PBEsol+D3(BJ) gives the (001) surface of NaHg in Cmcm (10.7 Å film) a work function of 2.9 eV.

PBE gives Ge4Si3Sn in R3m a lattice constant a of 4.070 Å and a lattice constant c of 39.99 Å.

PBE predicts that Al on the Si site (Al_Si) (site 5 of 5) in GeSi7Ti4 in C2 (doped with 14.3% aluminum) has a lattice constant a of 8.674 Å, a lattice constant b of 8.362 Å, a lattice constant c of 4.869 Å, a mean distance from the doped site to its 14 nearest neighbours of 2.878 Å and a change in volume per atom of 2.104 %.

PET-OMAD-S+D3(BJ) (machine-learned potential) predicts that Se5Te in P1 has a volume of 24 Å³ per atom.

PBE gives P on the C site (P_C) (next to 4 Nb and 2 Sc) in BCNb2Sc2 in Cm (1/4 substitution) a lattice constant a of 11.46 Å, a lattice constant b of 6.533 Å, a lattice constant c of 6.629 Å, a mean distance from the doped site to its 6 nearest neighbours of 2.464 Å and a change in volume per atom of 3.066 %.

vdW-DF-cx predicts that BaH2 in Pnma has a theoretical band gap of 2.9 eV.

PBE predicts that N on the O site (N_O) (site 6 of 8) in MgO2Zn in Pm (doped with 6.25% nitrogen) has a net spin moment of the cell of 0.998 μB.

PBE predicts that neutral interstitial Co (Co_i) in CoGa5Y in P4/mmm (cell size N_atoms = 28) has a density of states within about 0.4 eV of the Fermi level of 0.399 states/eV per atom and a spin polarisation near the Fermi level of -3.74 %.

Measurements on LaNbO4 (C2/c) find a band gap of 4.35 eV (monoclinic fergusonite, powder, UV-vis diffuse reflectance). HSE06@PBE gives fergusonite LaNbO4 in C2/c a theoretical widest gap near the Fermi level of 6.184 eV and a theoretical gap between filled and empty levels of 6.184 eV.

As measured, MoSe2 (R3m) has an optical gap of 1.54 eV (nanostructure, 1 layer, photoluminescence). HSE06@PBE predicts that an atomically thin sheet of 3R-MoSe2 (2-layer) has a theoretical band gap of 1.6 eV.

PBEsol predicts that the AlCo2Si2(0001) surface in P-3m1 (13.9 Å thin film) has a theoretical band gap of 0.0 eV.

PBEsol gives CuHgLa2Sb4 in P-4m2 a volume of 26 Å³ per atom.